Calculated properties

cubic barium manganese tungstate (Ba2MnWO6) (Fm-3m, no. 225), at p = 10 GPa / DFT (r2SCAN) / volume per atom: 13.0 Å³ per atom
Ba2ScAl3O8 (P3) / MACE-MPA-0 (machine-learned potential) / volume per atom: 16.4 Å³ per atom
tetragonal Co3Ni2 (P4/mmm, no. 123), biaxial ε∥ = +0.75%, (110) plane / MEAM (force field) / volume per atom: 11.1 Å³ per atom
monoclinic La4BiSbSe2 (P2/m, no. 10) / HISS / volume per atom: 31.9 Å³ per atom
Cs2MgSi (Cmcm) / DFT-PBEsol / volume per atom: 40.1 Å³ per atom
rhombohedral Hg4Zn3Te7 (R3m, no. 160), R3m ordered phase, 14% dissimilar pairs / DFT (r2SCAN) / volume per atom: 32.5 Å³ per atom
hexagonal TiPo (P63/mmc, no. 194) / DFT (r2SCAN) / volume per atom: 23.8 Å³ per atom; vs experiment: volume 22.66 Å³/atom (diffraction)
monoclinic La3AsS (P21/m, no. 11) / hybrid DFT (HSE06) / volume per atom: 29.5 Å³ per atom
rhombohedral Pb2Sn2MgS5 (R3m, no. 160), at p = 8 GPa / DFT-PBEsol / volume per atom: 21.0 Å³ per atom
triclinic C18H22N2O4 (P-1, no. 2) / rVV10 / volume per atom: 8.5 Å³ per atom; vs experiment: volume 9.14 Å³/atom (293 K, diffraction)
monoclinic IrSnTe4 (P2/m, no. 10) / r²SCAN+rVV10 / volume per atom: 27.3 Å³ per atom
chalcopyrite zinc germanium diphosphide (I-42d, no. 122), +1% [110] uniaxial strain / DFT (r2SCAN) / volume per atom: 20.0 Å³ per atom; vs experiment: unstrained ZnGeP2 (I-42d): volume 20.05 Å³/atom (diffraction)
orthorhombic HfZr2SiO8 (Immm, no. 71) / DFT (r2SCAN) / volume per atom: 11.4 Å³ per atom
FeSn2 (Fddd) / hybrid DFT (HSE06) / volume per atom: 20.3 Å³ per atom; vs experiment: FeSn2 (I4/mcm): volume 18.92 Å³/atom (295 K, diffraction)
tetragonal VMnAl2 (P4/mmm, no. 123), biaxial ε∥ = +3%, (001) plane / DFT (r2SCAN) (remark: doubtful) / volume per atom: 14.4 Å³ per atom
rhombohedral Ga7P4Sb3 (R3m, no. 160), biaxial ε∥ = +1.5%, (11-20) plane / DFT (r2SCAN) / volume per atom: 24.3 Å³ per atom
tetragonal ordered Mg0.2Cd0.8O (I4/m, no. 87), +1% [100] uniaxial strain / DFT-PBEsol / volume per atom: 12.4 Å³ per atom
Fe3Al2Si4 (Cmcm) / HISS / volume per atom: 11.8 Å³ per atom; vs experiment: volume 12.81 Å³/atom (293 K, diffraction)
Zr3CrAl2C2 (P3m1) / BEEF-vdW / volume per atom: 15.9 Å³ per atom
Na2CdZnF6 (Fm-3m) / hybrid DFT (HSE06) / volume per atom: 14.8 Å³ per atom
trigonal AISe (AgInSe2) (P3m1, no. 156) / DFT (r2SCAN) / volume per atom: 28.4 Å³ per atom; vs experiment: AgInSe2 (I-42d): volume 27.27 Å³/atom (diffraction)
LiNbO3-type TiFeO3 / DFT-PBEsol / volume per atom: 10.1 Å³ per atom; vs experiment: TiFeO3 (R-3): volume 10.53 Å³/atom (diffraction)
tetragonal ordered PbMgS0.5Se1.5 (P4mm, no. 99), biaxial ε∥ = -1.5%, (110) plane / DFT (LDA) / volume per atom: 22.9 Å³ per atom
bridgmanite (magnesium metasilicate) (Pnma, no. 62) / SG4 / volume per atom: 8.2 Å³ per atom; vs experiment: volume 8.12 Å³/atom (diffraction)